Simulation summary

PBEsol predicts that orthorhombic Li$_{2}$FeO$_{3}$ [Cmc2$_{1}$, #36] (-1% biaxial strain in the (100) plane) has a volume of 10 A^3/atom.
r²SCAN predicts that AlBN2 [P-6m2] has an electron effective mass m* of 0.87 m_0.
LCBOP (force field) gives a 2D form of C (+1.2% biaxial strain in its plane) a lowest q = 0 optical phonon frequency ν$_{opt}$ (minus sign if imaginary) of 827.5 1/cm.
PBEsol predicts that tetragonal MoGeSi [P4/mmm, #123] (+1.5% biaxial strain in the (001) plane) has a density of electronic states g(E) within roughly 0.2 eV on either side of the Fermi level of 0.135 states/eV per atom, an E$_{strained}$ − E$_{unstrained}$ of 8.200 meV per atom and a mean in-plane stress (negative in compression) of 6.402 GPa.
rSCAN gives a sheet of CrCl3 a CBM depth below vacuum of 5.0 eV.
As measured, Mn2Sb (P4/nmm) has a volume of 18.17 Å³/atom (diffraction). PBE gives tetragonal Mn$_{2}$Sb [P4/nmm, #129] a volume of 17 A^3/atom.
PBEsol predicts that cubic ScN [F-43m, #216] (on the lattice of GaN) has a mean nearest-neighbour distance of 1.948 Å and a ⟨d$_{NN}$⟩ (Sc site, 4-fold coordination) of 1.948 Å.
Experimentally, Sr3Fe2O5 (Immm) has a = 3.517, b = 3.954, c = 20.917 Å (synchrotron powder X-ray diffraction, on the paper's own axes). PBEsol predicts that Sr3Fe2O5 [Immm] (-0.5% biaxial strain in the (001) plane) has an a of 3.529 Å, a length of lattice vector b of 3.766 Å, a c lattice constant of 20.08 Å, a calculated density of 5.657 g cm⁻³, a mean nearest-neighbour distance of 2.087 Å and a min. Fe–1NN distance of 1.883 Å.